## NiCu2Al3 (P2/m, no. 10), neutral Cu-on-Ni antisite defect (Cu(Ni)), 24 atoms/cell
GGA-PBE results
average DOS within approximately ±0.4 eV of the Fermi level: 0.231 states/eV per atom

## Ga2AlInO6 (R3, no. 146)
RPBE+D3 results
theoretical VBM–CBM gap: 2.38 eV

## Al4SiO8(001) surface (C2/m, no. 12), slab thickness = 22.1 Å
MACE-MPA-0 (machine-learned potential) results
surface energy γ: 1.53 J/m²

## MoC, (11-20) film, ~7 Å thick
GGA-PBEsol results
average DOS within approximately ±0.2 eV of the Fermi level: 0.458 states/eV per atom

## Sb2Se3, neutral Se-on-Sb antisite defect (Se(Sb)) in a sheet, supercell of 35 atoms, under selenium-rich conditions
GGA-PBEsol results
E_f: 1.07 eV

## rocksalt ZrN (Fm-3m, no. 225), C substitutional on N (C(N)), sublattice concentration 1/16
GGA-PBEsol results
average DOS within approximately ±0.4 eV of the Fermi level: 0.309 states/eV per atom

## KAg2AsO4 (I-42m, no. 121)
SevenNet-0 (machine-learned potential) results
cell volume per atom: 16.3 Å³/atom
experiment: volume 15.42 Å³/atom (293 K, diffraction)

## Ta2NbCN2 (Amm2, no. 38)
MACE-MPA-0 (machine-learned potential) results
bulk modulus B0: 284 GPa

## wurtzite HgS(10-10) surface (P63mc, no. 186), slab thickness = 10.8 Å
PET-OMat-S (machine-learned potential) results
surface energy γ: 0.14 J/m²

## sulfohalite (Na6S2O8FCl)
HSE06@PBE results
theoretical max. energy gap near EF: 6.633 eV
theoretical E_gap (HOMO-LUMO): 6.633 eV

## C11b Hf2Cu(100) surface, slab thickness = 4.7 Å
GGA-PBEsol results
average DOS within approximately ±0.2 eV of the Fermi level: 1.486 states/eV per atom

## InAlO3 (R3c, no. 161)
MACE-MPA-0+D3(BJ) (machine-learned potential) results
lowest zone-centre optic mode frequency (negative when imaginary): 140.2 cm⁻¹